Computed values

- C<sub>2</sub>H<sub>4</sub>N<sub>2</sub>S<sub>2</sub> in P2<sub>1</sub>/c, at 1 GPa: vdW-DF2 volume 12.3 Å³ per atom
- SrPbZn2O2S2 in P3m1, +2.4% [11-20] uniaxial strain: r2SCAN+rVV10 volume 19.2 Å³ per atom
- PdAu<sub>4</sub> in Immm: PBEsol volume 16.5 Å³ per atom
- Sc2Au2Zn3 in C2/m, +2.4% biaxial strain in the (100) plane: PBEsol volume 17.5 Å³ per atom
- Ba4Ni in Pm-3m: HISS volume 52.4 Å³ per atom
- LaHg<sub>2</sub>Tl in Fm-3m: BLYP volume 29.9 Å³ per atom
- Li2CuSbS4 in Pc: r2SCAN volume 21.0 Å³ per atom
- fcc cobalt, -2% uniaxial strain along [001]: LDA volume 10.0 Å³ per atom [expt.: unstrained Co (Fm-3m): volume 11.17 Å³/atom (diffraction)]